Computed values

With DFT-r2SCAN, we obtain for β-quartz germanium dioxide a volume of 16.4 Å3/atom. When GeO2 (P42/mnm) is measured, the volume is 9.21 Å³/atom (diffraction).
Calculations on IrNiSi2 (Pmc21, no. 26) with DFT-PBE yield a volume of 13.4 Å3/atom.
Calculations on α-quartz SiO2 (P3221) with DFT-PBEsol yield a volume of 12.8 Å3/atom. Measurements on it find a volume of 12.55 Å³/atom (diffraction).
With PW91, we obtain for Sr3ZrHf2O9 (Cmmm, no. 65) a volume of 14.4 Å3/atom.
With DFT-PBEsol, we obtain for IrCuAl2 (P63mc, no. 186) a volume of 14.4 Å3/atom.
Calculations on C40 niobium disilicide with PET-OMat-S (machine-learned potential) yield a volume of 14.8 Å3/atom. Experiment gives it a volume of 14.60 Å³/atom (diffraction).
With PET-OMat-S (machine-learned potential), we obtain for Ba4Zn2AsPBi2 (Cm) a volume of 34.7 Å3/atom.
Calculations on ordered ZnS0.5Te0.5 (P3m1, no. 156) with Stillinger-Weber (force field) yield a volume of 24.3 Å3/atom.
With DFT-r2SCAN, we obtain for Al6As2PSb3 (Cm, no. 8) a volume of 25.6 Å3/atom.
With DFT (LDA), we obtain for CaCu5-type LaNi5 (P6/mmm) a volume of 13.3 Å3/atom. When it is measured, the volume is 14.42 Å³/atom (diffraction).
Calculations on rock-salt tin monosulfide (Fm-3m, no. 225) with DFT-r2SCAN yield a volume of 24.4 Å3/atom. In experiments on SnS (Fm-3m), the volume is 24.39 Å³/atom (diffraction).
With PBE+D3(BJ), we obtain for LaOI (lanthanum oxyiodide) (P4/nmm, no. 129) a volume of 25.7 Å3/atom. Experiment gives it a volume of 26.12 Å³/atom (diffraction).